First-principles data

Formula & Space group & Case & Functional & Cell volume per atom [Å3/atom] & experiment \\
\hline
CdAl4Sb4S & R3m, No. 160 & - & r2SCAN & 28.7 & - \\
Sc2GeP & I41/amd, No. 141 & - & r2SCAN & 19.9 & - \\
Sc2OSe2 & Pnma, No. 62 & - & r2SCAN & 18.7 & - \\
Hf4GaC2 & Cmcm, No. 63 & - & r2SCAN & 15.7 & - \\
Cs8NaAu6 & R-3, No. 148 & - & r2SCAN & 44.8 & - \\
In3GaN4 & Cm, No. 8 & - & r2SCAN & 14.5 & - \\
BaYSi4N7 & P63mc, No. 186 & - & HSE06 & 12.0 & volume = 11.84 Å³/atom (diffraction) \\
B8 aluminum monophosphide & - & - & r2SCAN & 16.0 & - \\
R-phase bismuth iron oxide & - & - & r2SCAN+U+rVV10 & 12.3 & volume = 12.36 Å³/atom (296 K, diffraction) \\
paramelaconite (Cu4O3) & - & - & r2SCAN & 11.8 & volume = 12.09 Å³/atom (diffraction) \\
Ga2SbAs & I-42d & - & HSEsol & 25.0 & - \\
AgBiO2 & P21/m & - & r2SCAN+rVV10 & 17.4 & - \\
KTiTaO5 & Pnma, No. 62 & - & r2SCANh & 14.0 & - \\
Ag2HgSiSe4 & Pc, No. 7 & - & r2SCAN+rVV10 & 25.3 & - \\
Sr2CuIn3 & Cm & - & r2SCAN & 27.4 & - \\
DyICl2 & C2/m, No. 12 & - & rev-vdW-DF2 & 34.2 & - \\
TaMoN & P4/nmm, No. 129 & - & PBEsol & 12.1 & volume = 12.34 Å³/atom (diffraction) \\
lithium metatitanate & C2/m, No. 12 & - & HSE06 & 8.8 & Li2TiO3 (C2/c): volume = 8.86 Å³/atom (diffraction) \\
Ba3GaO & Pm-3m & - & r2SCAN+rVV10 & 31.5 & - \\
Ba4Nb25O40 & P2/m & - & r2SCAN & 13.1 & - \\
Mg2Al2S5 & P-3m1 & - & r2SCAN+rVV10 & 19.9 & - \\
Ca3BN3 & P4/mmm, No. 123 & - & r2SCAN & 14.6 & volume = 14.78 Å³/atom (diffraction) \\
Ca2Rh3Bi5 & Ibam, No. 72 & - & r2SCAN+rVV10 & 24.8 & - \\
Cu2CdSnS4 & Pmn21 & - & r2SCAN+rVV10 & 20.9 & - \\
Sc2AsTe & R-3m, No. 166 & - & r2SCAN+rVV10 & 22.7 & - \\
Ba3In2O5F2 & I4/mmm, No. 139 & - & r2SCAN & 16.7 & - \\
eta-Nb3Fe3N & - & - & r2SCAN & 13.4 & - \\
BiTa7O19 & P-6c2, No. 188 & - & r2SCAN+rVV10 & 12.4 & volume = 12.43 Å³/atom (diffraction) \\
LiCd7 & Fm-3m, No. 225 & - & r2SCAN & 21.0 & - \\
calcium ruthenium trioxide & Pnma, No. 62 & - & r2SCAN & 11.3 & volume = 11.29 Å³/atom (diffraction) \\
rock salt stannous telluride & - & - & r2SCAN+rVV10 & 31.9 & volume = 31.11 Å³/atom (diffraction) \\
La3RuIn & Ama2, No. 40 & no spin & r2SCAN & 31.9 & - \\